DFT results

1. In2PbZrO6 (#146), in the unit cell of Sc2PbZrO6: BLYP theoretical band gap 2.6 eV
2. Sn2CdBr6 (#162): r2SCAN+rVV10 theoretical direct gap E_g,dir 2.485 eV
3. Sr2Ca2Bi2Se (#139), under 4 GPa: OFR2 strong-absorption onset (α = 10 μm⁻¹) 1.482 eV, power reflection coefficient at 589 nm 39.23 %, index of refraction at 589 nm 3.931, k at 589 nm 1.248, index of refraction at 193 nm 0.951, k at 193 nm 1.528
4. Sc6O6SeS2 (#162): DFT (PBEsol) mean atomic volume 14 Å³ per atom
5. In2AlPAs2 (#6), +1% strain applied along the [001] axis: r2SCAN meta-GGA hole effective mass (harmonic mean over directions) 0.155 m₀, E(ε) − E(0) 0.915 meV/atom, longitudinal stress in uniaxial tension (+) or compression (−) 1.157 GPa
6. LaNi5 (#191), in the unit cell of PuNi5: DFT-LDA D(E) averaged from about 0.2 eV below to about 0.2 eV above E_F 1.148 states/eV per atom, max. atomic spin moment m_s 0.000 Bohr magnetons
7. Sr3SiO (#74), biaxial ε_∥ = -0.5%, (100) plane: AK13 theoretical band gap 1.0 eV; vs experimental value: Sr3SiO (Pnma): optical gap = 0.84 eV (from a Tauc plot for a direct gap, at room temperature, by diffuse reflectance, on a pressed powder)
8. Hf3S (#182): DFT-LDA mean atomic volume 20 Å³ per atom
9. Si2H2Cl4 (P21/c): HSE06+D3 (remark: without LO-TO splitting) highest Γ-point phonon frequency 2280 cm⁻¹
10. Mn2RhAuSb2 (#115): HSE06 hybrid DFT (remark: doubtful: it includes the strain energy of another functional's geometry) ΔH_f -0.5 eV per atom
11. Ba2Sc2S5 (Ima2), on the lattice of Ba2Lu2S5: BLYP electron band mass 0.50 m₀
12. SnF4 (#15): HSE06+D3(BJ) theoretical band gap 5.0 eV
13. Ca4P2BrI (#166): HSE06 hybrid DFT theoretical band gap 2.4 eV
14. V2N (#141): MACE-MPA-0 (machine-learned potential) mean atomic volume 11 Å³ per atom
15. Pt6TeSe7 (#8): rVV10 mean atomic volume 22 Å³ per atom
16. YFe2C6 (#191), in the unit cell of YFe2O6: HSEsol max. atomic spin moment m_s 3.457 Bohr magnetons